Computed values

Eu(OH)3 (P63/m)
functional: DFT (r2SCAN)
volume: 9 Å³/atom

CdV2O4 (Fd-3m)
functional: DFT (PBE)
volume: 12 Å³/atom
observed: volume = 11.74 Å³/atom (diffraction)

PdNiH (P4/mmm)
functional: DFT (r2SCAN)
volume: 9 Å³/atom

Rb2Pb2O3 (R-3m)
functional: r2SCAN+rVV10
volume: 24 Å³/atom

BaTa2O6 (P-62c)
functional: DFT (PBE)
volume: 16 Å³/atom

ScCdRbF6 (F-43m)
functional: DFT (r2SCAN)
volume: 17 Å³/atom

Sc2Rb3Cs3Cl12 (Ia-3d)
functional: r2SCAN+rVV10
volume: 37 Å³/atom

K2AgIO6 (Cmmm)
functional: DFT (r2SCAN)
volume: 14 Å³/atom